DFT results

Within WC, TiIrGa (P63/mmc, No. 194) is found to have a density of states within about 0.2 eV of the Fermi level of 0.603 states/eV per atom. Within PBEsol, La2Cd2Ge (Cmcm, No. 63) (uniaxial strain ∥ [100]: +1.5%) is found to have a density of states within about 0.2 eV of the Fermi level of 0.920 states/eV per atom, an energy relative to the unstrained cell of 1.201 meV/atom and a uniaxial stress, positive in tension of 1.055 GPa. CaAu5Si2 (Immm) (+0.5% uniaxial strain along [010]) was studied in HSE12s+SOC, where its density of states within about 0.2 eV of the Fermi level equals 0.265 states/eV per atom. Within PBEsol, Pd5Ni (C2/m, No. 12) (at the lattice parameters of Pd5Au) is found to have a density of states within about 0.2 eV of the Fermi level of 1.737 states/eV per atom, a spin polarisation near the Fermi level of -60.19 % and a largest spin moment on one atom of 1.020 μB. YAu4Mg2 (I4/mmm, No. 139) was studied in PBEsol, where its density of states within about 0.2 eV of the Fermi level equals 0.447 states/eV per atom. Within rMGGAC, TaSn2S6 (R-3) is found to have a density of states within about 0.2 eV of the Fermi level of 0.233 states/eV per atom. Within PBEsol, Nb5Mn4Ru (P4/mmm, No. 123) (+3% equibiaxial strain in (001)) (remark: doubtful: the average over energy may be far from the value at the Fermi level itself, and can even change the other way) is found to have a density of states within about 0.2 eV of the Fermi level of 0.611 states/eV per atom. Within PBEsol, SrCaPt2Al6 (Amm2) is found to have a density of states within about 0.2 eV of the Fermi level of 0.438 states/eV per atom. CuSe (I4/m, No. 87) (at the lattice parameters of AuSe) was studied in PBEsol, where its density of states within about 0.2 eV of the Fermi level equals 0.449 states/eV per atom. TaNbCN (R-3m, No. 166) was studied in r2SCAN, where its density of states within about 0.2 eV of the Fermi level equals 0.259 states/eV per atom. Within HSE06, Ge2Ga2Te5 (P-3m1, No. 164) (+1% equibiaxial strain in (0001)) is found to have a density of states within about 0.2 eV of the Fermi level of 0.233 states/eV per atom. CuIr7 (Fm-3m, No. 225) was studied in LDA, where its density of states within about 0.2 eV of the Fermi level equals 1.353 states/eV per atom. Within HISS, TaFe4Hg (F-43m, No. 216) is found to have a density of states within about 0.2 eV of the Fermi level of 0.415 states/eV per atom, a spin polarisation near the Fermi level of -25.48 % and a largest spin moment on one atom of 3.119 μB. Within r2SCAN-L, Hf2Ti2IrCu (P4/mmm, No. 123) is found to have a density of states within about 0.2 eV of the Fermi level of 0.466 states/eV per atom. Within WC, NiAl3 (Pmmm) (+0.8% biaxial strain in the (001) plane) is found to have a density of states within about 0.2 eV of the Fermi level of 0.408 states/eV per atom and a mean Fermi velocity of 7.504 10⁵ m/s. SnTe2 (P63mc, No. 186) (uniaxial strain ∥ [0001]: -3%) was studied in rev-vdW-DF2 (remark: doubtful: it relaxed to a cell whose proportions differ from the given one's by over 8%), where its density of states within about 0.2 eV of the Fermi level equals 0.590 states/eV per atom, its energy relative to the unstrained cell equals 3.924 meV/atom and its uniaxial stress, positive in tension equals -1.387 GPa. V3Mo2 (R-3m, No. 166) (uniaxial strain ∥ [11-20]: +1.5%) was studied in PBEsol, where its density of states within about 0.2 eV of the Fermi level equals 0.914 states/eV per atom, its energy relative to the unstrained cell equals 1.601 meV/atom and its uniaxial stress, positive in tension equals 2.077 GPa. Within PBEsol, TaNb3As2P2 (C2) is found to have a density of states within about 0.2 eV of the Fermi level of 0.138 states/eV per atom. Within MS-PBEl, Fe3As (Pm-3n, No. 223) is found to have a density of states within about 0.2 eV of the Fermi level of 0.582 states/eV per atom, a spin polarisation near the Fermi level of -60.34 % and a largest spin moment on one atom of 2.537 μB. Within r2SCAN, Y2AlBN4 (P-6m2, No. 187) is found to have a density of states within about 0.2 eV of the Fermi level of 0.516 states/eV per atom. Heusler NbCo2Al (Fm-3m, No. 225) was studied in GAM, where its density of states within about 0.2 eV of the Fermi level equals 0.256 states/eV per atom, its mean Fermi velocity equals 3.556 10⁵ m/s, its spin polarisation near the Fermi level equals 92.27 % and its largest spin moment on one atom equals 1.155 μB. When NbCo2Al (Fm-3m) is measured, the ordered moment is 0.67 μB (for Co). Within HSE06, Hf3Ti2In3 (Immm, No. 71) (sheared by +1.2% between the [001] and [100] axes) is found to have a density of states within about 0.2 eV of the Fermi level of 0.530 states/eV per atom, an energy relative to the unstrained cell of 0.686 meV/atom and a shear stress of 0.901 GPa. Within OFR2, LaCo2B2 (I4/mmm, No. 139) (at the lattice parameters of LaTi2B2) is found to have a density of states within about 0.2 eV of the Fermi level of 0.867 states/eV per atom. Ti2MoGe6 (C222, No. 21) was studied in r2SCAN, where its density of states within about 0.2 eV of the Fermi level equals 0.311 states/eV per atom, its shear modulus (Hill average) equals 111.5 GPa, its Young's modulus (Hill average) equals 264.9 GPa, its Poisson's ratio (Hill average) equals 0.188, its longitudinal speed of sound in a polycrystal equals 6.227 km/s and its transverse speed of sound in a polycrystal equals 3.860 km/s.